{"formula": "PbRuO₃", "sg": "Pm3̄m, No. 221", "xc": "GGA-PBEsol", "mean density of states in a window of roughly ±0.2 eV centred on EF [states/eV per atom]": 0.590, "spin polarisation in the vicinity of the Fermi level [%]": -1.60, "largest on-site spin moment [μ_B]": 0.994}
{"formula": "TiNb₂N₃", "sg": "I4/mmm, No. 139", "case": "at the lattice parameters of HfNb₂N₃", "xc": "rev-vdW-DF2", "mean density of states in a window of roughly ±0.2 eV centred on EF [states/eV per atom]": 0.554}
{"formula": "TiTa₂NbC₄", "sg": "Cm, No. 8", "case": "ε_biax = +3% in the (010) plane", "xc": "GGA-PBEsol", "mean density of states in a window of roughly ±0.2 eV centred on EF [states/eV per atom]": 0.330, "E_strain [meV atom⁻¹]": 37.81, "mean in-plane stress σ∥ (positive = tensile) [GPa]": 18.28}
{"formula": "alpha-Fe", "case": "uniaxial strain ε = +2.4% along [001]", "xc": "GGA-PBEsol", "mean density of states in a window of roughly ±0.2 eV centred on EF [states/eV per atom]": 0.958, "⟨vF⟩ [10⁵ m/s]": 4.099, "spin polarisation in the vicinity of the Fermi level [%]": 44.83, "largest on-site spin moment [μ_B]": 2.096, "E_strain [meV atom⁻¹]": 4.132, "expt.": "unstrained Fe (Im-3m): ordered moment 2.2 μB (for Fe, neutron scattering)"}
{"formula": "Mg₂CuZnO₄", "sg": "R3m, No. 160", "xc": "WC", "mean density of states in a window of roughly ±0.2 eV centred on EF [states/eV per atom]": 0.384, "spin polarisation in the vicinity of the Fermi level [%]": -99.73, "largest on-site spin moment [μ_B]": 0.569}
{"formula": "VTi₃Si₂Ge₂", "sg": "Pm, No. 6", "xc": "r²SCAN", "mean density of states in a window of roughly ±0.2 eV centred on EF [states/eV per atom]": 0.490}
{"formula": "WMoN₂", "sg": "Pmm2, No. 25", "case": "+2.25% shear deformation between [010] and [100]", "xc": "GGA-PBEsol", "mean density of states in a window of roughly ±0.2 eV centred on EF [states/eV per atom]": 0.511, "⟨vF⟩ [10⁵ m/s]": 5.518, "E_strain [meV atom⁻¹]": 2.277, "shear component of the stress tensor [GPa]": 3.105}
{"formula": "D019 YAl₃", "xc": "RPBE", "mean density of states in a window of roughly ±0.2 eV centred on EF [states/eV per atom]": 0.333}
{"formula": "MnPdTe₂", "sg": "P3̄m1, No. 164", "case": "uniaxial strain ∥ [0001]: -1.5%, transverse dimensions constant", "xc": "GGA-PBE", "mean density of states in a window of roughly ±0.2 eV centred on EF [states/eV per atom]": 0.535, "spin polarisation in the vicinity of the Fermi level [%]": 10.40, "largest on-site spin moment [μ_B]": 3.376}
{"formula": "Ti4V2CN", "sg": "P-3m1", "xc": "PBEsol+SOC", "mean density of states in a window of roughly ±0.2 eV centred on EF [states/eV per atom]": 1.168}
{"formula": "TaPtSe₄", "sg": "P2/m, No. 10", "case": "at 1 GPa", "xc": "vdW-DF", "mean density of states in a window of roughly ±0.2 eV centred on EF [states/eV per atom]": 0.582}
{"formula": "RuIrO₄", "sg": "Cmmm, No. 65", "case": "ε_biax = -2.25% in the (100) plane", "xc": "GGA-PBEsol", "mean density of states in a window of roughly ±0.2 eV centred on EF [states/eV per atom]": 0.463, "E_strain [meV atom⁻¹]": 25.58, "mean in-plane stress σ∥ (positive = tensile) [GPa]": -17.85}